Hf3Mo3C2N4 (P-3m1) by PBEsol (remark: without LO-TO splitting) => top optical phonon 639 cm-1
Mg2Zn3O5 (Cm) by PBE (remark: without LO-TO splitting) => top optical phonon 562 cm-1
ScInN2 (P4/mmm) by LDA (remark: without LO-TO splitting) => top optical phonon 524 cm-1
MnFeCo (P3m1) by MEAM (force field) (remark: without LO-TO splitting) => top optical phonon 259 cm-1
iodargyrite (silver(I) iodide) by GFN1-xTB (tight binding) (remark: without LO-TO splitting) => top optical phonon 144 cm-1; vs experiment: AgI (P63mc): highest zone-centre phonon 112 cm⁻¹ (nanostructure, Raman scattering)
MgCu2HfO4 (P-6m2) by PET-OMat-S (machine-learned potential) (remark: without LO-TO splitting) => top optical phonon 521 cm-1
SnSi5 (P3m1) by PBEsol (remark: without LO-TO splitting) => top optical phonon 481 cm-1
Ge11C (P3m1) by MACE-MPA-0 (machine-learned potential) (remark: without LO-TO splitting) => top optical phonon 462 cm-1
HfMoO5 (C2/m) by PBEsol (remark: without LO-TO splitting) => top optical phonon 950 cm-1
ZrHf3Si4 (Pmmm) by PET-OMat-S (machine-learned potential) (remark: without LO-TO splitting) => top optical phonon 338 cm-1
Nb4Ge3C (P-43m) by PET-MAD-S 1.6 (machine-learned potential) (remark: without LO-TO splitting) => top optical phonon 546 cm-1
Sc2Ge2Se5 (P-3m1) by LDA (remark: without LO-TO splitting) => top optical phonon 287 cm-1